We ran MACE-MPA-0 (machine-learned potential) on the calcium iridium gallium silicide Ca2Ir2GaSi (No. 99) and found that its volume is 21 Å3/atom.
When intermetallic CaLa2Ni4Ga2 (No. 12) is calculated with PBEsol, the volume is 19 Å3/atom.
When ordered BaZn2Si1.5Ge0.5O7 (No. 6) is calculated with r2SCAN, the volume is 14 Å3/atom.
When Ba4SbI5 (C2/m) is calculated with r2SCAN, the volume is 52 Å3/atom.
When Mn2ZrSe4 (P-1) is calculated with PBEsol, the volume is 20 Å3/atom.
When the vanadium gold aluminum boride V4AuAlB2 (No. 38) is calculated with MACE-MPA-0 (machine-learned potential), the volume is 13 Å3/atom.
When intermetallic Ag2Au3Sn (No. 5) is calculated with WC, the volume is 18 Å3/atom.
When GeMg3Si (No. 26) is calculated with PBEsol, the volume is 19 Å3/atom.
When ordered Zr0.5Ti0.5Pd3 (No. 194) is calculated with HSE06, the volume is 15 Å3/atom.
When the barium gold phosphide Ba2AuP (No. 139) is calculated with PET-OMat-S+D3(BJ) (machine-learned potential), the volume is 30 Å3/atom.
We ran r2SCAN+rVV10 on the sodium platinum sulfide Na2PtS2 (No. 36) and found that its volume is 20 Å3/atom.
When the magnesium hafnium titanium nitride Mg3HfTi2N6 (No. 12) is calculated with PBEsol, the volume is 10 Å3/atom.
When the niobium carbide NbC (No. 38) is calculated with PBEsol (remark: doubtful: it relaxed to a cell whose proportions differ from the given one's by over 8%), the volume is 11 Å3/atom. Experimentally, NbC (Fm-3m) has a volume of 11.16 Å³/atom (diffraction).
When ordered SrCuInSe1.5S1.5 (No. 8) is calculated with r2SCAN, the volume is 22 Å3/atom.
When intermetallic HfNbMn2 (No. 123) is calculated with r2SCAN, the volume is 15 Å3/atom.
We ran r2SCAN on ordered Hg0.5Zn0.5Se0.25Te0.75 (No. 156) and found that its volume is 31 Å3/atom.
We ran r2SCAN+SOC on intermetallic VHg2Ga (No. 123) and found that its volume is 18 Å3/atom.
When Cd2S2Se3TeZn4 (No. 5) is calculated with HSE06, the volume is 22 Å3/atom.
When ZnCuSn2O6 (R3) is calculated with PBEsol, the volume is 11 Å3/atom.
We ran r2SCAN on Rh2In3 (P-3m1) and found that its volume is 19 Å3/atom.
We ran MACE-MPA-0 (machine-learned potential) on intermetallic Sn6GaBi (No. 123) and found that its volume is 27 Å3/atom.
We ran PBEsol on Pd8Zn3P2 (Cmmm) and found that its volume is 15 Å3/atom.
We ran SevenNet-l3i5+D3(BJ) (machine-learned potential) on As2O8SrZr (No. 12) and found that its volume is 15 Å3/atom.
When cubic BaO3Sn is calculated with WC, the volume is 14 Å3/atom. Measurements on it find a volume of 13.87 Å³/atom (diffraction).